Within DFT-r2SCAN, BeF$_4$LiNa in #62 is found to have a bulk modulus K of 47 GPa. BaGe$_4$O$_9$ in #150 (start: r²SCAN) was studied in G₀W₀@r2SCAN, where its lowest direct E$_g$^QP (G0W0 from r2SCAN) equals 6.17 eV and its E$_g$,dir − E$_g$ (G0W0 on r2SCAN) equals 0.01 eV. Within DFT-r2SCAN, the (211) surface plane of L12 Rh$_3$Sc is found to have a surface energy per unit area of 2.26 J/m². AgF$_{12}$H$_{12}$HfO$_4$ in #2 was studied in r2SCAN+rVV10 (remark: the magnetic order is undecided), where its magnetic moment equals 0.03 μB per atom. Measurements on NaS2Sb (P-1) find a volume of 23.95 Å³/atom (diffraction). alpha-NaS$_2$Sb was studied in DFT-r2SCAN, where its cell volume per atom equals 24.4 A^3/atom. Within DFT-r2SCAN, the (11$\bar{2}$0) surface plane of BeCu$_4$Er in #160 is found to have a surface energy per unit area of 1.74 J/m². Ge$_5$Y$_3$ in #43 was studied in DFT-PBEsol, where its heat of formation equals -0.81 eV/atom. Within DFT-r2SCAN, K3Al2As3 in P21/m is found to have a shallow-donor binding energy in the hydrogenic effective-mass approximation of 35.2 meV, an effective Bohr radius of a hydrogenic donor of 18.7 angstrom and an effective static dielectric constant seen by a point charge of 11.1. In the lab, TaO2 (I41/a) shows a volume of 11.31 Å³/atom (diffraction). TaO2 in I41/a (no spin) was studied in DFT-HSE06, where its cell volume per atom equals 11.7 A^3/atom. Ga$_2$O$_6$Sr$_3$ in #4 was studied in an optimally tuned hybrid (PBE-based, with a spin-orbit correction), where its calculated E$_g$^dir − E$_g$ (optimally tuned hybrid) equals 0.04 eV. The (201) surface of NiRu in P4/mmm (no spin) was studied in DFT-r2SCAN, where its surface energy per unit area equals 2.56 J/m². Ag$_5$Pt in #12 was studied in DFT-r2SCAN, where its average surface energy of the equilibrium crystal shape equals 1.06 J/m², its Wulff area ratio A$_{hkl}$/A$_{total}$ for the dominant form equals 30 %, its flatness of the Wulff polyhedron equals 1.02, its elongation of the equilibrium crystal shape equals 1.02, its sphericity of the Wulff shape equals 0.93 and its 5 nm particle formation energy equals 0.122 eV/atom. GaPSZn in #160 was studied in the study of doping limits (r2SCAN+rVV10, against HSE06's band edges), where its n-type doping limit below the CBM equals 0.72 eV and its VBM-referenced Fermi energy at the hole-doping limit equals 0.09 eV. Within PET-MAD, in a cluster expansion on structures that the potential relaxed and DFT didn't, Cu$_2$MgSe$_4$Si in #31 (pair: Cu Mg) is found to have a disordering temperature T$_{dis}$ (MLIP-CE) of 810 K, an onset temperature of the fully disordered phase (ML-potential cluster expansion) of 2410 K, a proportion of antisites at 1000 K predicted by a cluster expansion of machine learning interatomic potential energies of 40.3 % and an energy of ordering from the cluster expansion of a machine-learned force field of 19 meV per atom. CuB4O7 in Cmcm was studied in r2SCAN+U, where its max. atomic moment equals 0.75 Bohr magnetons, its spontaneous magnetization equals 0.00 T and its magnetic energy difference ΔE = E$_{other}$ − E$_{FM}$ (lowest-energy other order) equals -7 meV per magnetic atom. Within r2SCAN+rVV10, Ba$_3$BiN in #194 is found to have a mass density of 6.30 g/cm³, a ΔE vs. competing phases of -150 meV per atom and an atomization energy per atom of 3.89 eV/atom. InRh$_3$Se$_2$Sn in #166 was studied in r2SCAN+rVV10, where its heat of formation equals -0.50 eV/atom. WZn$_3$ in #221 was studied in DFT-r2SCAN, where its shear modulus G equals 94 GPa and its elastic modulus equals 237 GPa. Within r2SCAN+rVV10, Ba$_5$Cd$_2$O$_2$Sb$_4$ in #12 is found to have a mass density of 6.18 g/cm³, a ΔE vs. competing phases of -22 meV per atom and an atomization energy per atom of 3.90 eV/atom. V3Ga2C in P4132 was studied in DFT-r2SCAN, where its shear modulus G equals 125 GPa and its elastic modulus equals 311 GPa. β-Ge$_3$N$_4$ was studied in DFT-HSE06, where its calculated E$_{gap}$ equals 3.74 eV. Within evGW0 from r2SCAN, calcite-type GaBO3 in R-3c is found to have an E$_g$^dir (evGW₀) of 7.58 eV. Within DFT-r2SCAN, CuGe$_2$Hf$_2$ in #127 is found to have a cell volume per atom of 16.9 A^3/atom. C at the S position in MoSSe in #164 was studied in the study of a defect (r2SCAN+rVV10, against HSE06's band edges), where its formation energy of the defect with the Fermi level at mid-gap, under growth conditions that favour it equals 2.45 eV. BiGd$_3$O$_{36}$Ta$_{12}$ in #8 was studied in DFT-r2SCAN, where its mass density equals 8.66 g/cm³, its ΔE vs. competing phases equals 3 meV per atom and its atomization energy per atom equals 7.24 eV/atom. The (131) surface plane of B$_3$ScW in #63 was studied in the study of adsorption in BEEF-vdW (on RPBE's structures), where its BEEF-vdW ensemble uncertainty in the O adsorption energy equals 0.26 eV. AlCuPd$_3$ in #65 was studied in DFT-r2SCAN, where its shear modulus G equals 56 GPa and its elastic modulus equals 151 GPa. AlCoSi in #216 was studied in DFT-r2SCAN, where its calculated E$_{gap}$ equals 0.00 eV. The (001) surface plane of GeLa$_2$S in #141 was studied in r2SCAN+rVV10, where its E$_{vac}$ − E$_F$ equals 3.30 eV. Within r2SCAN+rVV10, P$_3$Re in #62 is found to have a magnetic moment of 0.00 μB per atom. In the lab, Zn4Si2O7(OH)2·H2O (Imm2) shows a volume of 11.46 Å³/atom (70 K, diffraction). Within DFT-r2SCAN, hemimorphite (Zn$_4$Si$_2$O$_7$(OH)$_2$·H$_2$O) is found to have a cell volume per atom of 11.5 A^3/atom. Bi$_2$GaTe in #123 was studied in r2SCAN+rVV10, where its mass density equals 8.42 g/cm³, its ΔE vs. competing phases equals 208 meV per atom, its atomization energy per atom equals 2.66 eV/atom and its Fermi-level density of states equals 0.59 per eV per atom.